Calculated properties

## CaNiAl4Si2 in P-3m1
r²SCAN results
volume: 18.8 A^3/atom

## Ca3Ni7In2 in R3m
r²SCAN results
volume: 15.8 A^3/atom

## Ge2 In1 Pt1 Th1 in I4mm, no. 107
r2SCAN+rVV10 results
volume: 21.2 A^3/atom

## Ba2Zn2ClF7 in P21/m
r²SCAN results
volume: 15.8 A^3/atom
observed: volume 15.92 Å³/atom (diffraction)

## Lu2 Pd1 in I4/mmm, no. 139
r²SCAN results
volume: 23.6 A^3/atom

## matlockite-type lead fluorobromide
r²SCAN results
volume: 22.5 A^3/atom
observed: volume 22.10 Å³/atom (diffraction)

## La2PCl2 in R-3m
r2SCAN+rVV10 results
volume: 28.8 A^3/atom

## Dy1 Pd1 Si1 in Pnma, no. 62
r²SCAN results
volume: 18.6 A^3/atom